Calculated properties

Task: estimate the revPBE+D3 result for CsCl-type RhSc.
Answer: energy of formation -1.06 eV/atom
Measurements on RhSc (Pm-3m) find a formation enthalpy of -189 kJ/mol.